Zn2Hg2SSe3 (R3m) by MACE-MPA-0 (machine-learned potential) → formation enthalpy -0.4 eV/atom
Bi4S4I3Cl (Cm) by rVV10 → lowest optical phonon frequency at Γ (imaginary shown as negative) 18.69 cm-1
Co2MgCa2 (Immm) by HSE06 hybrid DFT → net spin moment 0.6 μB per atom
B6P2AsSb3 (P3m1), biaxially strained by -2.4% in the (10-10) plane by r2SCAN meta-GGA → elastic strain energy 18.97 meV atom⁻¹, mean in-plane stress σ∥ (positive = tensile) -8.633 GPa
Pt2ZrS2Se4 (P3m1), +4.5% shear deformation between [11-20] and [1-100] by rev-vdW-DF2 → N(E) within ~0.2 eV of EF 0.126 states/eV per atom
wurtzite-stannite CdCu2SiS4 by r²SCAN+D3(BJ)-ATM → volume 19 A^3/atom [experiment: volume = 19.24 Å³/atom (diffraction)]
Sn6STe5 (C2/m) by MACE-MPA-0 (machine-learned potential) (remark: without LO-TO splitting) → maximum zone-center phonon frequency (no LO-TO splitting) 164 cm-1
ordered Ge0.125Si0.875 (P-4m2), biaxially strained by +1.5% in the (001) plane by PBEsol0 → computed energy band gap 1.5 eV
MoSrF6 (P312) by DFT (PBEsol) → volume 17 A^3/atom
Ti3Ge4Si2 (C222) by HSE06 hybrid DFT → N(E) within ~0.2 eV of EF 0.343 states/eV per atom
ordered Ti0.5Zr0.5Zn (P4/mmm) by HSE06 hybrid DFT → computed energy band gap 0.0 eV
Co4MoTi5 (P4/mmm) by MACE-MPA-0 (machine-learned potential) → elastic stiffness coefficient c44 47.80 GPa, Poisson's ratio (Hill) 0.367, polycrystalline longitudinal sound velocity 5.730 km/s, polycrystalline shear wave velocity 2.626 km/s, Debye temperature (elastic) 367.9 K
Al2Rh3Fe (P4/mmm), ε_[100] = +3%, uniaxial by optPBE-vdW → volume 14 A^3/atom
Cu4SnGeS6 (Cm) by DFT (PBEsol) → unit-cell edge length a 6.491 Å, unit cell dimension b 11.23 Å, unit cell dimension c 6.493 Å, ρ 4.714 g/cc, ⟨dNN⟩ 2.269 Å, β angle of the conventional unit cell 108.3 °
Pt3Ru (I4/mmm) by DFT (PBEsol) → volume 15 A^3/atom
ordered Mg0.5Zn0.5La (Fm-3m) by HSE06 hybrid DFT → lowest optical phonon frequency at Γ (imaginary shown as negative) 89.17 cm-1
PtLaI (P-3m1), biaxially strained by +0.75% in the (0001) plane by MACE-MPA-0+D3(BJ) (machine-learned potential) → volume 32 A^3/atom
Rb2K2SeS (Pmn21), +0.5% biaxial strain in the (010) plane by PET-OMat-S (machine-learned potential) → elastic strain energy 0.209 meV atom⁻¹, mean in-plane stress σ∥ (positive = tensile) 0.178 GPa
Sn2AuSrSi (I4mm) by HSE12s → N(E) within ~0.2 eV of EF 0.221 states/eV per atom
CdI2-type hafnium(IV) selenide, ε_[1-100] = +0.8%, uniaxial by HSE06+D3 (remark: without LO-TO splitting) → maximum zone-center phonon frequency (no LO-TO splitting) 227 cm-1
Ba2IrAuN (P4/mmm) by DFT-LDA → volume 23 A^3/atom
Fe3Al2Sn (P-3m1) by PET-OMat-S (machine-learned potential) → elastic stiffness coefficient c44 73.51 GPa, Poisson's ratio (Hill) 0.280, polycrystalline longitudinal sound velocity 5.996 km/s, polycrystalline shear wave velocity 3.312 km/s, Debye temperature (elastic) 467.6 K
Ag2CaSe2 (P-3m1) by HSE06 hybrid DFT → computed energy band gap 1.5 eV
Au5Al3 (P4/mmm) by HSE06 hybrid DFT (remark: doubtful: it includes the strain energy of another functional's geometry) → formation enthalpy -0.3 eV/atom
kesterite copper zinc tin selenide (I-4), biaxially strained by -2% in the (001) plane by HSE06 hybrid DFT → computed minimum direct energy gap 0.761 eV [experiment: unstrained Cu2ZnSnSe4 (I-4): band gap = 1.04 eV]
Al2Mo5V (P-4m2) by DFT (PBEsol) → volume 15 A^3/atom
AlCuBe2Te4 (I-42m), at 3 gigapascals by r2SCAN meta-GGA → total (electronic + ionic) dielectric constant 9
ordered In0.5Al0.5Ge (P4/mmm) by r2SCAN meta-GGA → volume 20 A^3/atom
Sn2PbSrO6 (R3), ε_[0001] = +0.8%, uniaxial by DD-r²SCANH+SOC → computed energy band gap 4.4 eV
In2CdGeSbAs3 (Cm) by PET-OMat-S+D3(BJ) (machine-learned potential) → polycrystalline shear wave velocity 2.090 km/s, Debye temperature (elastic) 227.8 K
CaB2GeO6 (R-3) by DFT-LDA → Debye temperature (elastic) 683.0 K
aluminium orthovanadate (F-43m), +2% (001) biaxial strain, out-of-plane dimension fixed by CHGNet 0.3.0 (machine-learned potential) → elastic strain energy 8.769 meV atom⁻¹, mean in-plane stress σ∥ (positive = tensile) 3.146 GPa